formula; symmetry; system; theory; remark; result; measured
Pt₃Te₈ (0001); P3̄m1, trigonal; -; r2SCAN meta-GGA; -; work function Φ 4.80 eV; -
LiPrO₂; P2₁/c, monoclinic; -; r2SCAN meta-GGA; -; compression modulus 113 GPa; -
Li₂Zr₃N₄; R3m, rhombohedral; -; r2SCAN meta-GGA; -; E_f -1.57 eV per atom; -
LiY₂CuSe₄; Pmn2₁, orthorhombic; -; r2SCAN meta-GGA; -; "shear elastic modulus 26 GPa; E-modulus 68 GPa"; -
Cd2SnSe4; I-4; interstitial Cu; r2SCAN+rVV10; may include the filling of a band; Cu–host binding energy for a single guest atom -0.67 eV; -
CuAlTe₂; Pmc2₁, orthorhombic; -; r2SCAN meta-GGA; -; optical dielectric constant calculated with r2SCAN 8.31; -
W₂O₅ (111); C2/c, monoclinic; -; r2SCAN meta-GGA; -; work function Φ 4.09 eV; -
Cu₂NiGe; P4/mmm, tetragonal; -; r2SCAN meta-GGA; -; average volume per atom 11.8 Å3/atom; -
Bi2O2(TeO3); Aem2; -; an optimally tuned hybrid with spin-orbit coupling; -; calculated band-gap energy 3.41 eV; band gap 3.21 eV
CuPtO₂; Pmmm, orthorhombic; -; r2SCAN meta-GGA; -; "maximum local magnetic moment 0.41 μB; volume magnetization μ_0M 0.00 T; absolute spin polarisation at the Fermi level 0.00 %; magnetic energy difference ΔE = E_other − E_FM (lowest-energy other order) -14 meV per magnetic atom"; -
RuO₂; Pnma, orthorhombic; -; r2SCAN+rVV10; -; calculated band-gap energy 0.00 eV; RuO2 (P42/mnm): band gap 0 eV (a metal, no gap)
MgSnSe₃; Fddd, orthorhombic; -; r2SCAN+rVV10; -; average volume per atom 24.6 Å3/atom; -